| formula | space group | case | functional | remark | result | experiment |
|---|---|---|---|---|---|---|
| alpha-Si3N4 | - | carbon in an interstitial position (C_i) | r²SCAN with HSE06 band edges | a lower state may be missing; such peaks were too low in GaN | PL peak position for radiative hole capture by the -2 charge state 1.86 eV | - |
| [Nb(SO4)(OH)3(H2O)2] in water | - | octahedral, singlet, ligand bound by 1 sulfuryl O; ligand, in any protonation state: sulfate | B3LYP-D4/C-PCM with 12 explicit outer waters | - | mean bond length from Nb to the ligand's sulfuryl O 2.062 Å; average niobium–hydroxide bond distance 1.874 Å; mean Nb–O(H2O) bond length 2.211 Å; count of donated hydrogen bonds to outer-sphere water 5; number of hydrogen bonds accepted from outer-sphere water molecules 4 | - |
| gaseous FeCpEt(CO)⁻ | - | doublet, rearranged, anion of: carbonyl(cyclopentadienyl)(ethyl)iron | ωB97X-D3(BJ) | - | Fe-C distance (min.) 1.714 Å | - |
| pristine C54 TiSi2(001) | - | C atom (in C8H21N2Si; bonded to N and 3 C; one of 2 alike) of reacted SiH2(NHtBu)2 (split into C8H21N2Si (on Si and Ti) and H (on Si)), 0.64 nm⁻² coverage | r²SCAN on r²SCAN+rVV10 geometries | the thin slab distorts; the surface is metastable, as it has a lower form; other products may be lower; the hole is probably overscreened in this small cell | final-state Bader charge of C, including the core-hole charge -0.73 e; Bader electrons gained by the adsorbate upon core-hole creation (overestimates the charge transfer) 0.61 | - |
| α-V2O5 | Pmmn | - | rev-vdW-DF2 | has imaginary modes | volume per atom 12.8 Å³ per atom | volume = 12.91 Å³/atom (diffraction) |
| Mo-site Zr paired with a neighbouring S vacancy in free-standing ML 2H-MoS2 | - | - | r²SCAN+rVV10 | such values missed their lab check | trap level E_t − E_v (-/2-) 1.69 eV; trap depth E_c − E_t (-/2-) 0.08 eV; ε(-1/-2) vs. vacuum -4.47 eV | - |
| Ga vacancy containing extra H near the interface of amorphous SiO2 on amorphous InGaZnO4 | - | 2.6 Å into the a-InGaZnO4 from interface 1 | HSE | one site in one model | net spin polarization N↑ − N↓ in charge state -2 0.00 μ_B; minimum bond length at the H atom (H–O bond), charge state -2 1.022 Å; IAO partial charge on H (charge state -2) 0.36 e | - |
| a-MoO3 surface (4.1 OH nm⁻²) representing the native oxide of molybdenum | - | reaction O-H* + HfI4 → O-HfI3* + HI, simulation cell cross-section 1.46 nm² | r²SCAN+rVV10 | one patch of a glass that a learned potential made | Bader net atomic charge of the reacting O at the saddle point -1.09 e; Bader net atomic charge of the reacting H at the saddle point 0.28 e; Bader net atomic charge of the reacting Hf at the saddle point 2.26 e; Bader net atomic charge of the reacting I at the saddle point -0.22 e | - |
| monoclinic ZrO2 | P21/c | interstitial H, charge -1, atom: Zr with 1 H at 2.00 Å and 7 O at 2.07 to 2.36 Å, 2.0 Å from the defect | r²SCAN | - | Zr Bader charge q (ground state) 2.58 e; defect-induced change in the Bader charge on zirconium -0.08 e | - |
| Zn impurity at the Σ9 (221)[1-10] symmetric tilt grain boundary in face-centered cubic Cu | - | solute at its minimum-energy site, area per solute 0.77 nm² | r²SCAN | - | solute-to-nearest-Cu distance for the Zn solute 2.49 Å; Bader charge on the Zn solute atom 0.24 e; Voronoi cell volume of the Zn solute 12.4 Å^3 | - |
| gas-phase dissociative ionization e⁻ + In(allyl)Me2 → In(allyl)Me⁺ + CH3 + 2 e⁻ | - | - | PBE0-D3(BJ)//ωB97X-D3(BJ) | not checked against measurements | thermochemical threshold at 0 K 8.42 eV | - |
| adsorbate-free Ru(0001) | - | Mo atom (in Cl3Mo; bonded to 3 Cl, and to 3 Ru of the surface) of the adsorbed product of the step MoCl4* → MoCl3* + Cl* (earlier: MoCl5 dissociates at its bond to Cl), 0.99 nm⁻² coverage | r²SCAN+rVV10 | the product may have lower forms | length of the shortest molybdenum–chlorine bond 2.36 Å; max. Mo-Cl bond distance 2.58 Å; d_min(Mo_ads–Ru_surf) 2.18 Å; longest Mo–Ru bond length to the surface 2.86 Å; height above the topmost non-hydrogen atom of the adsorbate-free surface 1.9 Å | - |
| the aqueous oxidation of the Ge-Ge bond of GeH2F-GeH3 (a cluster model of germanium) by peracetic acid | - | 3 further explicit waters, etchant at 1 mol/L, multistep oxidation | ωB97M-V/C-PCM//B3LYP-D4 | this method missed its lab check; the change with temperature is unreliable; probably too high, as this functional overestimates saddles with a long O-O bond; ωB97M-V's barriers for Ge and SiGe are far above those from measured etch rates | log10 of the Eyring rate constant per bond (s⁻¹) at 80 °C and 1 M etchant -8.5 | - |
| Nb at Hf's lattice site in an m-HfO2(010) stack between TiN(001) electrodes | - | in m-HfO2, 3.1 Å from the outermost atomic plane of the electrode at interface 1, coordinated by 7 O, 9.4×10¹³ cm⁻² | GGA-PBEsol | one site in one model; includes another atom's leaving its site; includes a wider rearrangement of the stack; not checked against measurements | formation energy at the electrode's Fermi level (against bcc Nb and hcp Hf) 3.07 eV | - |
| α-quartz SiO2 | P3221 | P on Si's site next to a vacancy of O, charge 0, spin 1/2, about C1 symmetry, nucleus: O with 1 P at 1.60 Å and 1 Si at 1.63 Å, 3.43 Å from the atom with the most spin | HSE | - | principal component of A(¹⁷O) with the smallest absolute value -3.47 MHz; principal component of A(¹⁷O) with the second-largest magnitude 6.29 MHz; oxygen-17 hyperfine interaction tensor eigenvalue farthest from zero 8.04 MHz; core contribution to the ¹⁷O Fermi contact term 1.83 MHz | - |
| CH3CHCH adsorbed on Al/Sc-terminated Al3Sc(111) | - | - | rev-vdW-DF2 | this method missed its lab check | energy of formation from CH4(g) and H2(g) 2.48 eV | - |
| TiI4 adsorbed on Ti5Si3(0001) exposing both Si and Ti atoms | - | - | optB88-vdW//rev-vdW-DF2 | the same calculation in rev-vdW-DF2 missed its lab check; its magnetic state may differ from rev-vdW-DF2's; the program warned about an electronic state; some starts fell apart, so it may be short-lived | adsorption energy E_ads (negative = bound) -3.55 eV; formation energy referenced to solid Ti and gas-phase HI and H2 -8.29 eV | - |
| otherwise H-covered 4H-SiC(000-1) with bilayer steps | - | reaction SiH2Cl* + H* → SiH2* + HCl(g) (elimination from an adsorbed fragment; the group's Cl leaves with the other site's H, and its Si atom bonds to that site) at two neighbouring atoms of a step's edge (Si-SiH2Cl and Si-H), 2.62 nm² cell | transition-state theory on RPBE//r²SCAN+rVV10 | not checked against measurements | log10 of k in 1/s for the activated step at a temperature of 1100 °C 4.7; log10 of k in 1/s for the activated step at a temperature of 1350 °C 6.1; log10 of k in 1/s for the activated step at a temperature of 1600 °C 7.1 | - |
| cubic RuAl | Pm-3m | (4 4 -1)-oriented surface, miscut from (110), not reconstructed, energetically preferred edge in PBEsol at the middle of the chemical potential range, most undercoordinated atom aluminum with 7 neighbors, 0.5 Al atoms per period above the bulk-plus-terrace count | RPBE on rescaled PBEsol geometries | not checked against measurements | work function φ 4.52 eV | - |
| otherwise clean Si0.5Ge0.5(001)-(2×1) coherently strained to Si (−2.0% strain) | - | reaction SiH3* → SiH2* + H* (decomposition of an adsorbed fragment; the group's H moves to a surface Si atom that is three or more bonds from its site, and its Si atom bonds to a surface Ge atom that is two bonds from its site) at the two atoms of one dimer (Si-SiH3 and Si-H), periodic surface cell, 2.36 nm² | transition-state theory on rev-vdW-DF2//r²SCAN+rVV10 | r2SCAN+rVV10 missed its lab check on barriers; a spin crossing wasn't calculated; a state with two lone dangling bonds may have a lower, spin-polarized form; a structure isn't fully relaxed; one random arrangement of the alloy; the reference surface relaxed to a lower form | log10 of k in 1/s for the activated step at a temperature of 400 °C 4.3; log10 of k in 1/s for the activated step at a temperature of 600 °C 6.2; log10 of k in 1/s for the activated step at a temperature of 800 °C 7.4; log10 of k in 1/s for the activated step at a temperature of 1000 °C 8.3 | - |
| [TaOCl(OH)4]2- (solvent: water) | - | distorted coordination octahedron, total spin 0 | B3LYP-D4/C-PCM with no outer waters | - | highest vibrational wavenumber in the harmonic approximation 3810 cm⁻¹ | - |
| gas-phase dissociation GeF(dmamp) → Ge(dmamp) + F | - | dmamp: 1-dimethylamino-2-methyl-2-propoxo | r²SCAN-D4//ωB97X-D3(BJ) | not checked against measurements | BDE at 0 K 5.70 eV | - |
| bare TiN(100) versus amorphous SiO2 with 4.1 OH per nm² | - | initial uptake of tricarbonyl(trimethylenemethane)ruthenium after the inhibitor ethanol (100 Pa; a layer with a one-molecule gap in each cell wherever it stays), precursor gas at 10 Pa | transition-state theory on rev-vdW-DF2//r²SCAN+rVV10 (no better than guessing on published processes) | this method missed its lab check on sticking probabilities; first steps on ideal surfaces, not a film's selectivity; one patch of a glass that a learned potential made; the limits are for a further step that takes 1 s or no time; the reference surface relaxed to a lower form; the slab has a lower form; this approach missed its lab check on selectivity; uptake on TiN(100) may be too low | lower limit of lg(r_TiN(100)/r_SiO2) at 150 °C -24.4; lower limit of lg(r_TiN(100)/r_SiO2) at 250 °C -22.2; lower limit of lg(r_TiN(100)/r_SiO2) at 350 °C -20.6; upper estimate of the log10 relative uptake rate, TiN (100) versus SiO2, at 150 °C -15.5; upper estimate of the log10 relative uptake rate, TiN (100) versus SiO2, at 250 °C -10.5; upper estimate of the log10 relative uptake rate, TiN (100) versus SiO2, at 350 °C -6.9 | - |
| F_O defect in a-In-Ga-O (In/Ga = 1/1) | - | charge -1, as a fluoride ion, with two electrons trapped near it, with F bonded to In at 2.18 Å, In at 2.19 Å | r²SCAN | a learned potential made the glass | maximum harmonic wavenumber ν̃_max of the defect atoms, host held fixed 331 cm⁻¹; Bader charge on that F atom -0.80 e | - |